With DFT-HSE06, we obtain for C15H15N5O3Zn in P-1 a computed band gap Eg of 3.42 eV.
With DFT-HSE06, we obtain for PrDyO4H2 in Pm (remark: 4f levels left out) a computed band gap Eg of 5.37 eV.
With r2SCAN+rVV10, we obtain for NpCs2Se4 in I4/mmm a computed band gap Eg of 0.00 eV.
With DFT-HSE06, we obtain for Sn2La2Sr in P4/mbm a computed band gap Eg of 0.00 eV.
Calculations on GaAg4La5 in P4/mmm with DFT-r2SCAN yield a computed band gap Eg of 0.00 eV.
Calculations on Cs2SiSe4 in C2/m with DFT-HSE06 yield a computed band gap Eg of 2.88 eV.
With DFT-r2SCAN, we obtain for W2Mo5 in C2/m a computed band gap Eg of 0.00 eV.
Calculations on ScRbTe2 in P63/mmc with DFT-HSE06 yield a computed band gap Eg of 1.62 eV.
With DFT-HSE06, we obtain for C3H6IN3S2 in C2/c a computed band gap Eg of 3.44 eV.
Calculations on SrLi2Cs2Br6 in C2/m with r2SCAN+rVV10 yield a computed band gap Eg of 4.87 eV.
Calculations on TiTeSe4 in Imma with DFT-HSE06 yield a computed band gap Eg of 0.50 eV.
With DFT-HSE06, we obtain for CsRbMoSe4 in P21/m a computed band gap Eg of 1.88 eV.
Calculations on Ga2ZnAg4 in Immm with DFT-r2SCAN yield a computed band gap Eg of 0.00 eV.
With DFT-HSE06, we obtain for SrMgSn in P4/nmm a computed band gap Eg of 0.00 eV.
With DFT-HSE06, we obtain for chalcopyrite ZnGeP2 in I-42d a computed band gap Eg of 1.89 eV. In the lab, it shows a band gap of 2.0 eV (single crystal, absorption edge and electroreflectance).
Calculations on Zn2CdMg2Se5 in Imm2 with DFT-HSE06 yield a computed band gap Eg of 2.46 eV.
Calculations on Ga2Na4S5 in P21/c with DFT-r2SCAN yield a computed band gap Eg of 3.21 eV.
With DFT-HSE06, we obtain for KZn2BO3Br2 in R32 a computed band gap Eg of 5.41 eV. Experimentally, it has an optical gap of 6.01 eV (UV absorption edge).
With DFT-HSE06, we obtain for CsVSe3 in C2221 a computed band gap Eg of 0.00 eV.
With DFT-HSE06, we obtain for ErBaLiS3 in Cmcm (remark: 4f levels left out) a computed band gap Eg of 2.73 eV.
Calculations on Li4Pa3PuS8 in R-3m with DFT-HSE06 yield a computed band gap Eg of 0.00 eV.
With DFT-HSE06, we obtain for CrSe2 in P63/mmc a computed band gap Eg of 0.41 eV. Experiment gives CrSe2 (1H (trigonal prismatic) monolayer, P63/mmc) a band gap of 0.75 eV (monolayer, film, nanostructure, scanning tunneling spectroscopy).
Calculations on CrBa2S4 in Pnma with DFT-HSE06 yield a computed band gap Eg of 1.43 eV.
Calculations on MoScF6 in Fm-3m with GW (G0W0 from r2SCAN) yield a computed band gap Eg of 5.71 eV.
With DFT-HSE06, we obtain for SnHgMgS4 in Imma a computed band gap Eg of 1.40 eV.
Calculations on Pt2Rb3O6 in R-3 with DFT-r2SCAN yield a computed band gap Eg of 0.00 eV.
With DFT-HSE06, we obtain for ZnMgGeO4 in Imma a computed band gap Eg of 4.03 eV.
Calculations on Zr2MgSc in P4mm with DFT-r2SCAN yield a computed band gap Eg of 0.00 eV.
With DFT-HSE06, we obtain for GaMg2AgSe4 in I-42m a computed band gap Eg of 2.53 eV.
With DFT-HSE06, we obtain for RhCuS2 in P21/m a computed band gap Eg of 1.61 eV.
Calculations on tetragonal HfO2 with GW (G0W0 from r2SCAN) yield a computed band gap Eg of 6.80 eV. Measurements on HfO2 (monoclinic, P21/c) find a band gap of 5.7 eV.
Calculations on Ag2YGdSe4 in Cmm2 with DFT-HSE06 yield a computed band gap Eg of 1.83 eV.